At the MACE-MPA-0 (machine-learned potential) level, Ga₅N₃O₃ (Pmm2) shows a bulk elastic modulus of 96 GPa.

At the DFT-PBEsol level, Sc₃AsS₂ (C2/m) shows a density of states N(E) averaged over approximately EF ± 0.4 eV of 0.425 states/eV per atom.

At the DFT-r2SCAN level, Nb₃B₄ (Immm) (-2.4% biaxial strain in the (100) plane, other dimensions held) shows a lowest optical-branch frequency at the BZ center (negative for an imaginary mode) of 207.5 1/cm.

According to LAK, Au₂Sb (Fm3̄m) has a ΔEf of 0.08 eV atom⁻¹.

According to DFT-PBEsol, Cu₂LaGeSi (I4mm) has a bulk elastic modulus of 113 GPa.

According to optPBE-vdW, Ti₃Se₄Te₂ (P3m1) has an average volume per atom of 24.8 Å³ per atom.

According to r2SCAN+D3(BJ)-ATM, AlZn₂MgCa (I4̄m2) (+0.75% biaxial strain in the (001) plane) has a density of states N(E) averaged over approximately EF ± 0.2 eV of 0.456 states/eV per atom, an E_strain of 0.602 meV/atom and a mean in-plane stress (negative in compression) of 0.586 GPa.

At the DFT-HSE06 level, In₂Ti₆N (P3̄m1) (on the lattice of Ti6Al2N) shows a density of states N(E) averaged over approximately EF ± 0.2 eV of 0.767 states/eV per atom.

According to r2SCAN+rVV10, ZnSnTe₂ (P3m1) has a lowest optical-branch frequency at the BZ center (negative for an imaginary mode) of 17.35 1/cm.

According to DFT-PBEsol, AuSn₃N (Pm3̄m) has a Hill-averaged shear modulus GH of 10.33 GPa, a Hill Young's modulus EH of 29.46 GPa, a second-order elastic constant C11 of 85.05 GPa, a second-order elastic constant C12 of 56.95 GPa, a second-order elastic constant C44 of 8.39 GPa and a Poisson's ratio νH in the Hill approximation of 0.426.

According to DFT-r2SCAN, quaternary Heusler MnCoNiSn (F-43m) has an a-axis lattice constant of 6.038 Å, a ρ_calc of 8.791 g/cm³ and an avg. NN distance rNN of 2.614 Å.

According to MACE-MPA-0 (machine-learned potential), Zr₄C₂TeSe (P6̄m2) has an average volume per atom of 17.4 Å³ per atom.

At the DFT-r2SCAN level, cubic tin dioxide (Pa3̄) shows an average volume per atom of 11.1 Å³ per atom. Experimentally, SnO2 (P42/mnm) has a volume of 11.91 Å³/atom (diffraction).

At the DFT-HSE06 level, TaPdZn2 (P4/mmm) shows a density of states N(E) averaged over approximately EF ± 0.2 eV of 0.278 states/eV per atom, a mean carrier speed at the Fermi energy of 7.177 10⁵ m/s, a Hill-averaged shear modulus GH of 54.90 GPa, a Hill Young's modulus EH of 147.2 GPa, a second-order elastic constant C11 of 249.3 GPa and a second-order elastic constant C12 of 91.42 GPa.

According to DFT (LDA), Li₂KSbSe₄ (I4̄2m) (remark: doubtful) has an orientationally averaged electronic relative permittivity εr,∞ of 5.559 and a direction-averaged n(0) of 2.358.

At the DFT-r2SCAN level, Cu₄Rh₂La (I4/mmm) shows a density of states N(E) averaged over approximately EF ± 0.2 eV of 0.871 states/eV per atom.

At the DFT-PBEsol level, Ir3Si (I4/mcm) shows a ρph(300 K) in the ab plane of 86.91 uOhm cm, a c-axis resistivity due to electron-phonon scattering at 300 K of 63.76 uOhm cm, an electron-phonon mass enhancement parameter λ of 0.461 and an electron mean free path λ (300 K) of 3.258 nm.

According to DFT-r2SCAN, PtCuAl (Ama2) has a ΔEf of -0.62 eV atom⁻¹.

At the rVV10 level, ZnLiCl₃ (Cmc2₁) shows a lowest optical-branch frequency at the BZ center (negative for an imaginary mode) of 38.89 1/cm.

At the HISS level, SiC (Imm2) shows a computed bandgap of 1.71 eV. When SiC (4H polytype, P63mc) is measured, the band gap is 3.26 eV.

At the DFT-PBEsol level, Al₂La₆O (Fm3̄m) (-0.75% uniaxial strain along [110]) shows a computed bandgap of 0.00 eV.

According to RPA@r2SCAN, Fe₂BaC₂ (I4/mmm) has a ΔEf of 0.01 eV atom⁻¹.

According to r2SCAN+rVV10, InZnLa₂ (Pmm2) has a density of states N(E) averaged over approximately EF ± 0.2 eV of 0.735 states/eV per atom and a mean carrier speed at the Fermi energy of 2.935 10⁵ m/s.

At the SevenNet-0 (machine-learned potential) level, Rb₂Ca₂SbBi (P4mm) (-3% uniaxial strain along [100]) shows an E_strain of 1.983 meV/atom and a σ_uniaxial (tensile > 0) of -0.471 GPa.